Simulation summary

Compound, Symmetry, Case, Theory, Remark, Theoretical VBM–CBM gap [eV], experimental value
AgAlSiO₄, I4̄, -, DFT-PBEsol, -, 2.1, -
ZrMo2Si3C6, P3m1, -, revTPSS, -, 0.0, -
NbSb, P213, -, HSE03, -, 0.0, -
C₄H₅BrN₂O, P1̄, -, MGGAC, -, 4.5, -
NbAs, I4₁md, strained +1.5% in shear between [100] and [001], DFT-HSE06, -, 0.0, "unstrained NbAs (I41md): band gap 0 eV (a metal, no gap)"
Hf4Zr2FeAs2, Amm2, -3% uniaxial strain along [010], DFT-r2SCAN, -, 0.0, -
Hf₂ZrTiO₈, P4̄2m, ε_biax = -0.5% in the (001) plane, DFT-PBEsol, -, 3.4, -
Ba2PtNiSb2, P-6m2, -, HSEsol, -, 0.0, -
InAl₄NSb₄, I4̄, at 1 GPa, DFT-HSE06, -, 1.0, -
ScPt₅Sb, P4/mmm, uniaxial strain ∥ [100]: +1.2%, HISS+SOC, -, 0.0, -
SrAg₂S₂, I4₁/amd, "uniaxial ε_[100] = +1.5%, ε⊥ = 0", DFT-HSE06, -, 3.1, -
Mg₂AlSi₂, Immm, uniaxial strain ∥ [010]: +1.6%, N12-SX, -, 0.0, -
Mn₂Mo₃Pt₂Ni₃, P4/mmm, ε_biax = +1% in the (110) plane, PBEsol+DMFT, -, 0.0, -
L11 PtCu, R-3m, -1.5% uniaxial strain along [11-20], DFT (LDA), -, 0.0, -
SrSnHf₂O₆, P4/mmm, -, DFT-PBEsol, -, 2.9, -
CrHg3, I4/mmm, -, DFT-HSE06, not the ground state, 0.0, -
MgMoN₂, P6₃/mmc, "uniaxial ε_[112̄0] = +1%, ε⊥ = 0", DFT-PBEsol, -, 0.6, -
MnFePtNi₅, Amm2, using the MnFeCoNi₅ cell parameters, HSEsol, -, 0.0, -
Ga3Sc5N7P, P3m1, on the lattice of Ga3Al5N7P, DFT-r2SCAN, -, 0.2, -
Na₂SnTe₃, Cmc2₁, using the Ag₂SnTe₃ cell parameters, DFT-PBEsol, -, 0.3, -
Al₃BAs₃Sb, Amm2, using the Al₃BP₃Sb cell parameters, DFT-PBEsol, -, 0.5, -
CoNi₂Sn₄, R3̄m, -, DFT-r2SCAN, -, 0.0, -
LaBiO4, C2/c, +1% uniaxial strain along [010], DFT-r2SCAN, -, 1.4, -
Pb₂SnSe₃, P3̄m1, -, DFT-r2SCAN, -, 0.3, "Pb2SnSe3 (alloy, Fm-3m): band gap 0.1 eV (film, doped, 2 K, infrared Landau-level magneto-spectroscopy)"
CsGeBiI₆, P3̄1c, -, DFT-PBEsol, -, 2.4, -
AgHgSI, Pmma, "+2.4% equibiaxial strain in (001), other strain components zero", DFT-HSE06, -, 2.3, -
ZnTe, P63mc, started as P63mc (form 2), DFT-PBEsol, -, 1.3, "ZnTe (phase not stated): band gap 2.26 eV (300 K, direct; zincblende and wurtzite not distinguished)"
Sr₄MgSe₅, I4/mmm, -, DFT-HSE06, -, 2.9, -
Sn8GePb7, P-4, at 0.5 GPa, AM05, -, 0.0, -
N, C2/c, at 4 GPa, DFT (LDA), -, 6.4, "N2 (Pa-3): optical gap 8.5 eV (film, 6 K, VUV absorption)"
SnPbGe₄Si₁₀, Amm2, "+1.5% equibiaxial strain in (010), other strain components zero", evGW@r2SCAN, -, 0.7, -
RbCdBiBr₆, P312, using the CsCdBiBr₆ cell parameters, DFT-HSE06, -, 4.4, -